| crystal | space group | system | method | remark | volume per atom [Å³/atom] | observed |
|---|---|---|---|---|---|---|
| SnAgCuY<sub>2</sub> | Pm | - | GAM | doubtful: it relaxed to a cell whose proportions differ from the given one's by over 8% | 23.3 | - |
| Al<sub>2</sub>In<sub>4</sub>P<sub>3</sub>Sb<sub>3</sub> | P3m1 | ε_[11-20] = +0.8%, uniaxial | DFT-r2SCAN | - | 28.5 | - |
| wolframite TaInO<sub>4</sub> | P2/c | ε_[010] = +0.5%, uniaxial | PET-MAD-S 1.6 (machine-learned potential) | - | 12.0 | unstrained TaInO4 (P2/c): volume = 11.98 Å³/atom (diffraction) |
| CuPt<sub>7</sub> | Fm-3m | - | DFT-PBEsol | - | 14.6 | volume = 14.77 Å³/atom (diffraction) |
| In<sub>2</sub>AgNiCu | Cm | - | DFT-r2SCAN | - | 17.4 | - |
| Cu2AgSn2 | P-3m1 | - | DFT-r2SCAN | - | 18.7 | - |
| GaHg<sub>2</sub>AgTe<sub>4</sub> | I-42m | - | PET-OMAD-S (machine-learned potential) | - | 32.3 | - |
| Zn<sub>4</sub>YMg | P6/mmm | - | HISS | - | 18.7 | - |